Simulation summary

We ran PBE+D3(BJ) on HfTiCl8 in P2 (-1.5% axial strain in the [001] direction) and found that its longest Cl bond length in the first coordination shell is 2.647 Å and its average strain perpendicular to the loading direction is 0.467 %. When TiSiC2 in R3m is calculated with PET-MAD-S 1.6 (machine-learned potential), the wavenumber of the lowest-lying optical phonon at the Brillouin zone centre (negative if imaginary) is 198.5 cm^-1. When LaCu3Sn2 in P6/mmm is calculated with DFT-PBE, the electronic density of states near the Fermi level (within about 0.2 eV) is 0.505 states/eV per atom. We ran DFT-PBEsol on GeSi2O6 in C222 (biaxially strained by +2.4% in the (001) plane) and found that its strain energy is 5.927 meV atom⁻¹ and its mean in-plane stress σ∥ (positive = tensile) is 2.764 GPa. When Mg6ZnS7 in R-3m is calculated with DFT-PBE, the atomic volume is 18 Å³ per atom. When K4Cd2CS2 in P4/mmm (at 1.5 GPa) is calculated with DFT-PBE, the a is 4.887 Å, the c is 9.808 Å, the mass density is 3.242 g/cc and the mean nearest-neighbour (NN) spacing is 2.848 Å. When Ag4BN2Cl in P4/mmm is calculated with HSE06@PBE (remark: doubtful: the step to a band edge, which was taken from another method's bands, may not hold here), the calculated Eg is 1.1 eV. When Ti4N4SO in Cm is calculated with PET-OMat-S (machine-learned potential), the atomic volume is 17 Å³ per atom. When HfSi3O8 in P-4 is calculated with MACE-MPA-0 (machine-learned potential), the E_form is -3.1 eV/atom. We ran EAM (force field) on TiPt in R-3m and found that its atomic volume is 16 Å³ per atom. As measured, TiPt (Pm-3m) has a volume of 16.26 Å³/atom (diffraction). We ran WC on SnSiO4 in P2 (remark: doubtful: it includes the strain energy of another functional's geometry) and found that its E_form is -2.0 eV/atom. When ZrHfPd2Si4 in Pm is calculated with DFT-PBEsol, the E_form is -0.6 eV/atom. When TiGeO4 in F-43m (P = 1.5 GPa) is calculated with WC, the atomic volume is 22 Å³ per atom. When LaYTa2O8 in P2 (+2% biaxial strain in the (010) plane, other dimensions held) is calculated with DFT-PBEsol, the mean nearest-neighbour (NN) spacing is 2.011 Å, the shortest Ta–neighbor distance in the first coordination shell is 1.883 Å and the longest Ta bond length in the first coordination shell is 2.217 Å. When CoB in Cmcm (+2.4% uniaxial strain along [100]) is calculated with DFT-PBE, the a is 2.929 Å, the unit-cell edge length b is 7.150 Å, the c is 3.008 Å, the mass density is 7.352 g/cc, the mean nearest-neighbour (NN) spacing is 1.945 Å and the shortest B–neighbor distance in the first coordination shell is 1.825 Å. When unstrained CoB (Pnma) is measured, the density is 7.25 g/cm³ (single crystal, 291 K, specific gravity). When ScGa2In3N6 in C2/m (+2% axial strain in the [001] direction) is calculated with DFT-r2SCAN, the electron effective mass m* is 0.15 m0. When Y6ScInN8 in C2/m (+1.2% axial strain in the [001] direction) is calculated with DFT (LDA), the a is 21.84 Å, the unit-cell edge length b is 3.358 Å, the c is 5.913 Å, the mass density is 6.195 g/cc, the mean nearest-neighbour (NN) spacing is 2.353 Å and the shortest N–neighbor distance in the first coordination shell is 2.290 Å. When Ru2Pd3Si10 in I4/mmm is calculated with PET-OMat-S (machine-learned potential), the E_form is -0.3 eV/atom. When Fe3Ni2 in C2/m (biaxially strained by -1.2% in the (100) plane) is calculated with CHGNet 0.3.0 (machine-learned potential) (remark: doubtful: this method may have relaxed the cell to another structure than the given one), the strain energy is 1.929 meV atom⁻¹ and the mean in-plane stress σ∥ (positive = tensile) is -1.996 GPa. We ran PBE+D3(BJ) on ReSSe in P-6m2 and found that its atomic volume is 18 Å³ per atom. When CsAu3SbCl in P3m1 is calculated with HSE06@PBE, the calculated lowest direct bandgap is 1.300 eV. When ReSeTe in R3m is calculated with PBE+D3(BJ), the mass density is 10.21 g/cc, the mean nearest-neighbour (NN) spacing is 2.581 Å, the a is 3.300 Å, the c is 20.32 Å and the ⟨dNN⟩ (Re site, 6-fold coordination) is 2.623 Å. We ran DFT-PBEsol on NaLiCu2S2 in Immm and found that its mass density is 2.776 g/cc, its mean nearest-neighbour (NN) spacing is 2.269 Å, its a is 5.264 Å, its unit-cell edge length b is 9.796 Å, its c is 10.26 Å and its average first-shell bond length around the S site is 2.347 Å. We ran PBE+D3(BJ) on In3GaSe4 in P3m1 (+2.4% uniaxial deformation along [1-100], cell otherwise fixed) and found that its mean nearest-neighbour (NN) spacing is 2.624 Å, its shortest In–neighbor distance in the first coordination shell is 2.633 Å and its longest In bond length in the first coordination shell is 2.797 Å. When MnFeCo3Ni3 in R-3m (biaxially strained by +1.6% in the (0001) plane) is calculated with DFT-PBEsol, the net magnetic moment μ is 1.4 μ_B/atom. When PtPd7Si4 in Pmm2 is calculated with SevenNet-0 (machine-learned potential), the atomic volume is 15 Å³ per atom. When Sn2S3Se in Pmc21 (+1% axial strain in the [010] direction) is calculated with SevenNet-0+D3(BJ) (machine-learned potential), the strain energy is 0.592 meV atom⁻¹ and the stress along the uniaxial loading direction (positive for tension) is 0.812 GPa. When ZrO2 in P42/nmc is calculated with DFT (LDA), the E − E_fluorite is -13.93 meV atom⁻¹. We ran DFT (LDA) on MoMn3O8 in P2/m (remark: doubtful: it includes the strain energy of another functional's geometry) and found that its E_form is -2.1 eV/atom. We ran SevenNet-0 (machine-learned potential) on SnGeTeSe in Cm and found that its atomic volume is 29 Å³ per atom. We ran LAK on Ni6AuCu2Sn3 in P-3m1 (biaxially strained by +2% in the (0001) plane) and found that its atomic volume is 15 Å³ per atom. When Pb2HfTiO6 in P4mm (P4mm before relaxation) is calculated with MACE-MPA-0 (machine-learned potential), the E_form is -2.6 eV/atom.